Within MS2, W18O49 in P2/m is found to have a mean atomic volume of 13.2 Å³/atom. Experiment gives W18O49 (P2/m) a volume of 13.13 Å³/atom (diffraction).
strontium chromium oxide (Sr₃Cr₂O₈) in R3̄m, No. 166 was studied in DFT (PBE), where its magnetic moment per atom equals 0.15 μ_B/atom. Experiment gives Sr3Cr2O8 (monoclinic, orbitally ordered, C2/c) a saturation moment per atom of 0.1515 μB (single crystal, in a saturating field, 1.5 K, pulsed high-field magnetisation).
Within SCAN, L10 titanium aluminide (remark: in its own antiferromagnetic order) is found to have a magnetic moment per atom of 0.00 μ_B/atom.
Ag₂RbSbS₄ in P3₂21, No. 154 was studied in DFT (r2SCAN), where its mean atomic volume equals 26.9 Å³/atom. Measurements on it find a volume of 26.49 Å³/atom (diffraction).
KCl (potassium chloride) was studied in PET-OMat, Reuss's bound at 300 K, on a structure that the potential relaxed and DFT didn't, where its bulk modulus K equals 13 GPa. Measurements on KCl (Fm-3m) find a bulk modulus of 17.4 GPa (rocksalt, 293 K).
Within BLYP, Pb₅Ge₃O₁₁ (lead germanate) in P3, No. 143 is found to have a formation energy from the elements of -1.48 eV per atom.
body-centered cubic vanadium was studied in SCAN, where its cell parameter a equals 2.974 Å. Experiment gives V (Im-3m) a = 3.023 Å (bcc, 298 K, X-ray diffraction).
Ag₂GeS₃ in Cmc2₁, No. 36 (on the r2SCAN structure) was studied in DD-r²SCANH with spin-orbit coupling, where its calculated Eg^dir equals 1.96 eV. In experiments on it, the smallest direct gap is 2.13 eV (powder, UV-vis diffuse reflectance).
alpha-boron suboxide was studied in rVV10, where its elastic modulus C33 equals 462 GPa, its elastic modulus C44 equals 179 GPa and its elastic modulus C66 equals 233 GPa.
spinel ZnFe2O4 in Fd-3m was studied in r²SCAN+D3, where its bulk modulus K equals 186 GPa. When ZnFe2O4 (Fd-3m) is measured, the bulk modulus is 174.8 GPa (franklinite, adiabatic, ultrasonic).
Within B3LYP, BeTe in F-43m is found to have a calculated VBM–CBM gap of 3.41 eV. When it is measured, the band gap is 2.8 eV (indirect).
Within DFT (r2SCAN), chalcopyrite CuGaS2 in I-42d is found to have an elastic modulus C33 of 120 GPa, an elastic modulus C44 of 54.4 GPa and an elastic modulus C66 of 54.8 GPa.
Within RPBE, dwornikite (NiSO₄·H₂O) is found to have a spin moment per Ni atom of 1.62 μB.
Within DFT (r2SCAN), CdTe (cadmium telluride) is found to have a bulk modulus K of 40 GPa. In the lab, CdTe (F-43m) shows a bulk modulus of 42 GPa (zincblende).
A15 triniobium aluminide was studied in AM05, where its mean atomic volume equals 17.0 Å³/atom.
Within r²SCAN+rVV10, corrected for spin-orbit coupling, alpha-lithium iridate in C2/m, No. 12 is found to have a formation energy from the elements of -1.59 eV per atom.